First-principles data

According to r²SCAN+rVV10, Ca2Ga2Se2S3 (P-3m1) has a bulk elastic modulus of 39 GPa. According to r²SCAN+rVV10, triclinic (H3O)MgZr2(HSO4)(SO4)5·3H2O (P1, #1) has a bulk elastic modulus of 28 GPa. At the r2SCAN meta-GGA level, orthorhombic Ga7Sr2Li (C222, #21) shows a bulk elastic modulus of 53 GPa. According to r2SCAN meta-GGA, orthorhombic PdLi2O2 (Immm, #71) has a bulk elastic modulus of 102 GPa. According to r2SCAN meta-GGA, tetragonal ZrHf2Ge2 (P4/mbm, #127) has a bulk elastic modulus of 137 GPa. According to r2SCAN meta-GGA, Cu4O(AsO4)2 (P-1) has a bulk elastic modulus of 75 GPa. At the DFT-LDA level, CsCl-type BePd shows a bulk elastic modulus of 210 GPa. According to r2SCAN meta-GGA, orthorhombic TiSc2O5 (Pnma, #62) has a bulk elastic modulus of 156 GPa. According to r2SCAN meta-GGA, CrB-type YbSi (Cmcm, #63) has a bulk elastic modulus of 68 GPa. At the r2SCAN meta-GGA level, orthorhombic Ti4Bi4SrO15 (Cmc21, #36) shows a bulk elastic modulus of 88 GPa. At the r2SCAN meta-GGA level, orthorhombic ordered ZnGe0.5Si0.5N2 (Pmn21, #31) shows a bulk elastic modulus of 201 GPa. At the r²SCAN+U level, Cu2MgO4 (I41/amd) shows a bulk elastic modulus of 84 GPa. According to r2SCAN meta-GGA, hexagonal RuTmP (P-62m, #189) has a bulk elastic modulus of 167 GPa. At the r2SCAN meta-GGA level, orthorhombic Zr2Hf2O (Cmce, #64) shows a bulk elastic modulus of 135 GPa. At the r2SCAN meta-GGA level, Ra3Ru2O7 (I4/mmm) shows a bulk elastic modulus of 118 GPa. At the r2SCAN meta-GGA level, trigonal Li2GeF6 (P321, #150) shows a bulk elastic modulus of 50 GPa. According to r2SCAN meta-GGA, cubic ordered Hg0.25Cd0.75O (Pm-3m, #221) has a bulk elastic modulus of 146 GPa. According to r²SCAN+rVV10, wurtzite-stannite ZnCu2GeS4 has a bulk elastic modulus of 86 GPa. At the r²SCAN+rVV10 level, trigonal MnMgTe2 (P-3m1, #164) shows a bulk elastic modulus of 55 GPa. According to r2SCAN meta-GGA, trigonal Ru15LiB24 (P3m1, #156) has a bulk elastic modulus of 294 GPa. According to r2SCAN meta-GGA, HfZnAl2 (P4/mmm) has a bulk elastic modulus of 116 GPa. At the r2SCAN meta-GGA level, tetragonal Hf2Ba3Se7 (I4/mmm, #139) shows a bulk elastic modulus of 56 GPa. Experimentally, CoAs (Pnma) has a bulk modulus of 123 GPa (MnP-type orthorhombic, high-pressure diffraction). At the r2SCAN meta-GGA level, MnP-type CoAs shows a bulk elastic modulus of 162 GPa. According to r2SCAN meta-GGA, monoclinic Zr9C4O2 (C2/m, #12) has a bulk elastic modulus of 153 GPa. At the r2SCAN meta-GGA level, orthorhombic Tl3Ca7N2 (Cmmm, #65) shows a bulk elastic modulus of 47 GPa. According to DFT-LDA, monoclinic HgNaGe (P21/c, #14) has a bulk elastic modulus of 37 GPa. According to r2SCAN meta-GGA, triclinic Y5Sm11O24 (P1, #1) has a bulk elastic modulus of 144 GPa. When FeS2 (Pnnm) is measured, the bulk modulus is 146.5 GPa (marcasite, 298 K, DAC XRD compression). At the r2SCAN meta-GGA level, marcasite FeS2 (Pnnm) shows a bulk elastic modulus of 155 GPa. At the r2SCAN meta-GGA level, monoclinic Al3Cu4 (Pm, #6) shows a bulk elastic modulus of 130 GPa. At the r2SCAN meta-GGA level, orthorhombic NbTb3O7 (C2221, #20) shows a bulk elastic modulus of 151 GPa. At the r²SCAN+rVV10 level, tetragonal InAuSe2 (I-42m, #121) shows a bulk elastic modulus of 27 GPa. According to r2SCAN meta-GGA, tetragonal Sn8TlBe7As16 (I-4, #82) has a bulk elastic modulus of 62 GPa.